Computed values

Hf2Pd (space group I4/mcm); DFT (r2SCAN); electronic DOS in a window of about ±0.2 eV centered on the Fermi energy 0.940 states/eV per atom; direction-averaged Drude plasma frequency 2.054 eV; in-plane Drude plasma frequency 1.722 eV; c-axis Drude plasma frequency 2.594 eV; direction-averaged ρλ 31.08 10⁻¹⁶ Ω m²; (ρλ)_ab 38.98 10⁻¹⁶ Ω m²
cubic RhIrHf<sub>2</sub> (space group Fm-3m); rMS-RPBEl; electronic DOS in a window of about ±0.2 eV centered on the Fermi energy 0.830 states/eV per atom; mean magnitude of the group velocity on the Fermi surface 5.053 10⁵ m/s
LaScPt2Zn (space group I-4m2), +3% biaxial strain in the (001) plane, other dimensions held; DFT (r2SCAN); electronic DOS in a window of about ±0.2 eV centered on the Fermi energy 0.725 states/eV per atom; E<sub>strained</sub> − E<sub>unstrained</sub> 24.64 meV atom⁻¹; half-trace of the in-plane stress tensor (compression negative) 5.866 GPa
FeAl (space group Imma); MS-PBEl (remark: doubtful: it relaxed to a cell whose proportions differ from the given one's by over 8%); electronic DOS in a window of about ±0.2 eV centered on the Fermi energy 0.541 states/eV per atom; mean magnitude of the group velocity on the Fermi surface 4.031 10⁵ m/s; spin polarisation near the Fermi level -28.35 %; largest local spin magnetic moment μ<sub>spin</sub> 2.092 μ_B [measured: FeAl (Pm-3m): ordered moment 0 μB (for Fe)]
cubic MgNiRuZr (space group F-43m), at the lattice parameters of ZrRuNiIn; WC; electronic DOS in a window of about ±0.2 eV centered on the Fermi energy 0.383 states/eV per atom; mean magnitude of the group velocity on the Fermi surface 3.278 10⁵ m/s
tetragonal ZnCu<sub>3</sub>Sc<sub>2</sub>Mg<sub>2</sub> (space group P-4m2), at the lattice parameters of Mg<sub>2</sub>Sc<sub>2</sub>Au<sub>3</sub>Zn; SG4; electronic DOS in a window of about ±0.2 eV centered on the Fermi energy 0.691 states/eV per atom
monoclinic AuGeAs<sub>2</sub> (space group C2/m), +1.5% (010) biaxial strain; hybrid DFT (HSE06); electronic DOS in a window of about ±0.2 eV centered on the Fermi energy 0.275 states/eV per atom; mean magnitude of the group velocity on the Fermi surface 10.01 10⁵ m/s; E<sub>strained</sub> − E<sub>unstrained</sub> 4.147 meV atom⁻¹; half-trace of the in-plane stress tensor (compression negative) 2.079 GPa
tetragonal AgPd<sub>3</sub>Hf<sub>2</sub> (space group P4mm), uniaxial ε_[001] = +1%, ε<sub>⊥</sub> = 0; PBEsol+SOC; electronic DOS in a window of about ±0.2 eV centered on the Fermi energy 0.379 states/eV per atom
rhombohedral Sc<sub>3</sub>C<sub>2</sub> (space group R-3c); DFT (r2SCAN); electronic DOS in a window of about ±0.2 eV centered on the Fermi energy 0.650 states/eV per atom
epsilon-Ag3Sn (space group Pmmn), -2% biaxial strain in the (001) plane; DFT-PBEsol; electronic DOS in a window of about ±0.2 eV centered on the Fermi energy 0.280 states/eV per atom; E<sub>strained</sub> − E<sub>unstrained</sub> 5.772 meV atom⁻¹; half-trace of the in-plane stress tensor (compression negative) -2.463 GPa
trigonal Zn<sub>2</sub>Cu<sub>2</sub>CaBa (space group P-3m1); DFT-PBEsol; electronic DOS in a window of about ±0.2 eV centered on the Fermi energy 0.615 states/eV per atom; Hill shear modulus 10.09 GPa; isotropic Young's modulus in the Voigt–Reuss–Hill (VRH) scheme 28.05 GPa; second-order elastic constant C<sub>11</sub> 70.16 GPa; second-order elastic constant C<sub>12</sub> 39.96 GPa; second-order elastic constant C<sub>13</sub> 40.65 GPa
Hf2RuRh (space group Fm-3m); DFT (r2SCAN); electronic DOS in a window of about ±0.2 eV centered on the Fermi energy 0.735 states/eV per atom; Hill shear modulus 52.61 GPa; isotropic Young's modulus in the Voigt–Reuss–Hill (VRH) scheme 145.2 GPa; second-order elastic constant C<sub>11</sub> 245.6 GPa; second-order elastic constant C<sub>12</sub> 180.6 GPa; second-order elastic constant C<sub>44</sub> 72.63 GPa
CaMgScIn (space group F-43m); optB88-vdW; electronic DOS in a window of about ±0.2 eV centered on the Fermi energy 0.677 states/eV per atom; mean magnitude of the group velocity on the Fermi surface 2.944 10⁵ m/s
VTaCSe2 (space group P3m1), +1.5% biaxial strain in the (11-20) plane, other dimensions held; rVV10; electronic DOS in a window of about ±0.2 eV centered on the Fermi energy 0.258 states/eV per atom; E<sub>strained</sub> − E<sub>unstrained</sub> 3.861 meV atom⁻¹; half-trace of the in-plane stress tensor (compression negative) 2.352 GPa
hexagonal AlPd<sub>2</sub>Y (space group P6<sub>3</sub>/mmc); r²SCAN+SOC; electronic DOS in a window of about ±0.2 eV centered on the Fermi energy 0.550 states/eV per atom
LaRu2AsP (space group I4mm); hybrid DFT (HSE06); electronic DOS in a window of about ±0.2 eV centered on the Fermi energy 0.381 states/eV per atom
LaYGaIn (space group F-43m); OFR2; electronic DOS in a window of about ±0.2 eV centered on the Fermi energy 0.497 states/eV per atom; mean magnitude of the group velocity on the Fermi surface 4.499 10⁵ m/s
tetragonal BiCdCs (space group P4/nmm), applied [100]–[001] shear of +5.4%; hybrid DFT (HSE06); electronic DOS in a window of about ±0.2 eV centered on the Fermi energy 0.058 states/eV per atom; E<sub>strained</sub> − E<sub>unstrained</sub> 2.005 meV atom⁻¹; shear stress 0.309 GPa
ZnZr3N4 (space group I4/mmm); DFT (LDA); electronic DOS in a window of about ±0.2 eV centered on the Fermi energy 0.230 states/eV per atom
tetragonal AlNi<sub>6</sub>Zr (space group P4/mmm), -1.5% (110) biaxial strain; DFT (r2SCAN); electronic DOS in a window of about ±0.2 eV centered on the Fermi energy 0.676 states/eV per atom; E<sub>strained</sub> − E<sub>unstrained</sub> 5.677 meV atom⁻¹; half-trace of the in-plane stress tensor (compression negative) -5.264 GPa
MgTiRuIr (space group F-43m), +1% biaxial strain in the (111) plane; DFT (r2SCAN); electronic DOS in a window of about ±0.2 eV centered on the Fermi energy 0.655 states/eV per atom; mean magnitude of the group velocity on the Fermi surface 4.696 10⁵ m/s; E<sub>strained</sub> − E<sub>unstrained</sub> 2.946 meV atom⁻¹; half-trace of the in-plane stress tensor (compression negative) 3.223 GPa
L10 FeNi, applied [001]–[100] shear of +2.4%; HISS (remark: doubtful: it relaxed to a cell whose proportions differ from the given one's by over 8%); electronic DOS in a window of about ±0.2 eV centered on the Fermi energy 0.171 states/eV per atom; spin polarisation near the Fermi level 16.91 %; largest local spin magnetic moment μ<sub>spin</sub> 3.329 μ_B; E<sub>strained</sub> − E<sub>unstrained</sub> -71.97 meV atom⁻¹; shear stress -1.079 GPa [measured: unstrained FeNi (alloy, Fm-3m): ordered moment 2.6 μB (for Fe, neutron diffuse scattering)]
orthorhombic Y<sub>3</sub>Ca (space group Pmm2); HISS; electronic DOS in a window of about ±0.2 eV centered on the Fermi energy 1.794 states/eV per atom; mean magnitude of the group velocity on the Fermi surface 2.269 10⁵ m/s
tetragonal SnCuCa (space group P4/nmm); r²SCAN+rVV10; electronic DOS in a window of about ±0.2 eV centered on the Fermi energy 0.459 states/eV per atom